First-principles data

Calculations on Sr2AgAuCu2Si4 [C222] with HSE06 yield a volume per atom of 18.8 Å³/atom. Calculations on AuGePSe [R3m] with PET-OMat-S (machine-learned potential) yield a volume per atom of 23.8 Å³/atom. Calculations on In5P2As3 [I-4m2] with PBEsol+D3(BJ) yield a volume per atom of 26.6 Å³/atom. Calculations on FePd2Pt [P4/mmm] with r²SCAN+rVV10 yield a volume per atom of 14.3 Å³/atom. With r2SCAN, we obtain for Mg2MnHgTe4 [P3m1] (remark: not the ground state) a volume per atom of 33.8 Å³/atom. Calculations on ordered Cd0.5Hg0.5Se [R3m] with GAM yield a volume per atom of 32.2 Å³/atom. With PBEsol, we obtain for SrPdAuSi2 [I-4m2] (-2.4% uniaxial strain along [110]) a volume per atom of 18.5 Å³/atom. With LDA, we obtain for chlorine monofluoride [P2_1/c] (at 4.5 GPa) a volume per atom of 13.9 Å³/atom. Calculations on BaSrGa2Al2 [P4mm] with r2SCAN yield a volume per atom of 26.5 Å³/atom. With PBEsol, we obtain for CsRbP2F8 [C2] a volume per atom of 19.7 Å³/atom. Calculations on iron monosilicide [Pm-3m] (at 6 GPa) with MS2 yield a volume per atom of 10.1 Å³/atom. With GAM, we obtain for TiMo2Ru [I4/mmm] a volume per atom of 15.2 Å³/atom. With r2SCAN, we obtain for ordered MgS0.25Te0.75 [Cm] (-1% biaxial strain in the (001) plane) a volume per atom of 30.4 Å³/atom. Calculations on La2Co2AlSi [P4mm] with r²SCAN+rVV10 yield a volume per atom of 20.3 Å³/atom. With r2SCAN, we obtain for Zn2CdS2Se [Cmc2_1] a volume per atom of 22.3 Å³/atom. Calculations on LaNiSb2 [P4/nmm] (+0.5% biaxial strain in the (110) plane) with SevenNet-0 (machine-learned potential) yield a volume per atom of 24.7 Å³/atom. Calculations on Cd4ZnS4Se [R3m] with r2SCAN yield a volume per atom of 24.8 Å³/atom. With r²SCAN+SOC, we obtain for BaPt5 [P6/mmm] a volume per atom of 19.4 Å³/atom. With HSE12, we obtain for anti-NiAs-type niobium nitride (-0.8% uniaxial strain along [0001]) a volume per atom of 10.4 Å³/atom. As measured, unstrained NbN (P63/mmc) has a volume of 10.55 Å³/atom (diffraction). Calculations on Cd2Zn3SSe4 [R3m] (-1.5% biaxial strain in the (11-20) plane) with PBEsol yield a volume per atom of 23.5 Å³/atom. With PBEsol, we obtain for Tl2Te5 [I4/m] a volume per atom of 33.6 Å³/atom. With PBEsol, we obtain for CeCuGe [P6_3/mmc] a volume per atom of 19.6 Å³/atom. Experiment gives CeCuGe (P63/mmc) a volume of 20.97 Å³/atom (diffraction). With PET-OMAD-S (machine-learned potential), we obtain for ScAgS2 [R-3m] a volume per atom of 22.2 Å³/atom. With PBEsol, we obtain for ScGa2AlN4 [Cmmm] (+3% biaxial strain in the (010) plane) a volume per atom of 9.9 Å³/atom.